Simulation summary

[HSE06 hybrid DFT] Ga2Al2N3As [P3m1], biaxially strained by +2% in the (0001) plane: volume = 13.6 Å3/atom
[MS-PBEl] W8Al3C [P422]: volume = 14.3 Å3/atom
[rVV10] GeSc2STe3 [R3m]: volume = 27.1 Å3/atom
[r²SCAN+rVV10] GaY2ScN4 [Cm]: volume = 12.7 Å3/atom
[r2SCAN meta-GGA] Ta2WNb2 [I4mm]: volume = 17.5 Å3/atom
[PET-OMAD-S (machine-learned potential)] NaRb2TlF6 [R-3], -1.5% biaxial strain in the (0001) plane: volume = 17.0 Å3/atom
[AM05] La4Se3O4 [Amm2]: volume = 20.5 Å3/atom [experiment: volume = 21.19 Å³/atom (diffraction)]
[DFT (PBEsol)] AlSiP [R3m], biaxially strained by +1.5% in the (11-20) plane: volume = 20.8 Å3/atom
[r2SCAN meta-GGA] ZrNi4Ga [F-43m]: volume = 12.7 Å3/atom
[HISS] Zr2Al [Amm2]: volume = 21.2 Å3/atom
[optB88-vdW] Nb3Ru [Pm-3n]: volume = 17.2 Å3/atom
[DFT-LDA] HfTiGe2O8 [I-4]: volume = 9.6 Å3/atom
[MACE-MPA-0 (machine-learned potential)] Ag2Cu [P4/mmm]: volume = 16.1 Å3/atom
[SevenNet-l3i5 (machine-learned potential)] Ta2AgAl [I4/mmm]: volume = 17.2 Å3/atom
[DFT (PBEsol)] Ag3ZrF7 [Cm]: volume = 14.6 Å3/atom
[SevenNet-l3i5 (machine-learned potential)] Hf2TiZr6Ag3 [Cmmm]: volume = 21.1 Å3/atom
[SevenNet-l3i5 (machine-learned potential)] NaAgAsCl6 [C2]: volume = 26.6 Å3/atom
[DFT (PBEsol)] Pd2Ni [I4/mmm]: volume = 13.3 Å3/atom
[r2SCAN meta-GGA] LuMg5Pd3Zn3 [Imm2]: volume = 17.2 Å3/atom
[DFT (PBEsol)] NaLaHfO4 [P4/nmm]: volume = 14.7 Å3/atom
[optB88-vdW] Sb3S2 [I4/mmm]: volume = 25.3 Å3/atom
[DFT (PBEsol)] Mo3Rh [Immm]: volume = 15.0 Å3/atom
[HSE06 hybrid DFT] LiC2N2Br [C2/m]: volume = 18.5 Å3/atom
[DFT (PBEsol)] Na2O [P42/mnm]: volume = 16.5 Å3/atom [experiment: Na2O (Fm-3m): volume = 14.25 Å³/atom (diffraction)]
[DFT (PBEsol)] ScSnIO6 [P312]: volume = 14.1 Å3/atom
[PET-MAD-S 1.6 (machine-learned potential)] AlB2-type TaB2: volume = 9.1 Å3/atom [experiment: volume = 8.98 Å³/atom (diffraction)]
[r²SCAN+SOC] TiMoSi2C4 [P3m1], P = 12 GPa: volume = 11.1 Å3/atom
[DFT (PBEsol)] Sc6O [P-31m], -4.5% [0001] uniaxial strain: volume = 19.6 Å3/atom
[r2SCAN meta-GGA] LiSc2TaO6 [R3], biaxially strained by +2.25% in the (0001) plane: volume = 11.9 Å3/atom
[r2SCAN meta-GGA] CsAgPbF6 [P312]: volume = 22.5 Å3/atom
[rVV10] Hf2ZrRh [P4/mmm], -1.6% [110] uniaxial strain: volume = 20.2 Å3/atom
[r2SCAN meta-GGA] ZrMo2CN2 [I4mm]: volume = 11.1 Å3/atom